Computed values

crystal  symmetry  system  theory  remark  maximum zone-center phonon frequency (no LO-TO splitting) [1/cm]  measured
BeCdSe$_{2}$  P-4m2  -  r2SCAN+D4  without LO-TO splitting  493  -
Nb3CrC4  Pm-3m  -  LDA  without LO-TO splitting  641  -
hcp iridium  -  +2.4% equibiaxial strain in (11-20)  PET-OMat-S (machine-learned potential)  without LO-TO splitting  166  -
Ti$_{2}$CAs  P6$_{3}$/mmc  -  GGA-PBEsol  without LO-TO splitting  603  -
Ta$_{2}$AgGa$_{5}$  P4/mmm  -  GGA-PBEsol  without LO-TO splitting  208  -
LaRhNi  Imma  -  PET-OMat-S (machine-learned potential)  without LO-TO splitting  229  -
ordered Ti$_{0.2}$Zr$_{0.8}$  I4/m  -  GGA-PBEsol  without LO-TO splitting  185  -
NiSnF$_{6}$  R-3  at 2.5 GPa  r²SCAN  without LO-TO splitting  615  -
Ti$_{3}$In  I4/mmm  -1% [001] uniaxial strain  HSE  without LO-TO splitting  281  -
Li$_{4}$SrAs$_{2}$  R-3m  -  PET-OMAD-S (machine-learned potential)  without LO-TO splitting  422  -
Cu$_{2}$HgPbS$_{4}$  I-42m  -1% equibiaxial strain in (001)  PET-OMat-S (machine-learned potential)  without LO-TO splitting  274  -
TlInMo$_{2}$O$_{8}$  P-3m1  -  SevenNet-0 (machine-learned potential)  without LO-TO splitting  906  -
LiInTe2  P-3m1  -  HSE  without LO-TO splitting  241  -
RhNiZn$_{2}$  P4/mmm  -  PET-OMat-S (machine-learned potential)  without LO-TO splitting  262  -
Sc$_{3}$ZrCu$_{2}$  P4/mmm  -  GGA-PBEsol  without LO-TO splitting  219  -
Cs$_{3}$O$_{4}$F  I4/mmm  -  GGA-PBEsol  without LO-TO splitting  1193  -
Sr$_{2}$CuInO$_{3}$S  P4/nmm  +1.6% equibiaxial strain in (001)  SevenNet-0 (machine-learned potential)  without LO-TO splitting  572  -
NaLa2AgTe4  P2/m  -  B3LYP  without LO-TO splitting  155  -
B2 potassium hydride  -  under biaxial strain of +2.4% in the (001) plane, other dimensions fixed  r2SCAN+D4  without LO-TO splitting  414  -
silver aluminum selenide (AgAlSe$_{2}$)  P3m1  +1% [1-100] uniaxial strain  r²SCAN  without LO-TO splitting  360  -
Ga$_{2}$Al$_{2}$BP$_{5}$  R3m  -  GFN1-xTB (tight binding)  without LO-TO splitting  641  -
manganese disulfide (MnS$_{2}$)  R-3m  -  rVV10  without LO-TO splitting  337  MnS2 (pyrite, Pa-3): highest zone-centre phonon 480 cm⁻¹ (powder, Raman scattering in diamond anvil cell)
Rh$_{2}$MgIn  P4/mmm  -  HSE03  without LO-TO splitting  312  -
Tl$_{2}$ZnF$_{4}$  I4/mmm  -  GGA-PBEsol  without LO-TO splitting  384  -